xenotime O4PTm
functional: DFT-r2SCAN
c33: 403 GPa
c44: 87.6 GPa
c66: 23.3 GPa
expt.: C44 67 GPa (zircon, earlier measurement), C66 16 GPa (zircon, earlier measurement)

Ti3SiC2 (space group P63/mmc)
functional: RPBE
a-axis length: 3.092 Å
length of lattice vector c: 17.839 Å
expt.: a = 3.067, c = 17.671 Å (312 MAX phase)

Magnéli phase O7Ti4
functional: optB86b-vdW
Ti spin moment: 0.25 Bohr magnetons

Cu3Au-type CrPt3
functional: OFR2
Cr spin moment: 2.80 Bohr magnetons
Pt spin moment: 0.04 Bohr magnetons
expt.: ordered moment 2.22 μB (for Cr, 300 K, ordered alloy), ordered moment 0.27 μB (Cu3Au type, for Pt, ordered state)

Zn2Te3O8 (space group C2/c)
functional: DFT-PBEsol
E_form: -1.21 eV atom⁻¹
expt.: formation enthalpy -1722 kJ/mol (powder, 298.15 K, acid-solution calorimetry in 5 N HCl)

Heusler Co2MnSi
functional: revTPSS
cell volume per atom: 10.8 Å³/atom
expt.: volume 11.09 Å³/atom (diffraction)

rock-salt BrNa
functional: r2SCAN+rVV10, Reuss's bound at 300 K
bulk modulus K: 21 GPa
expt.: bulk modulus 19.9 GPa (298 K)

Ni31Si12 (space group P321)
functional: vdW-DF-cx
Ni spin moment: 0.00 Bohr magnetons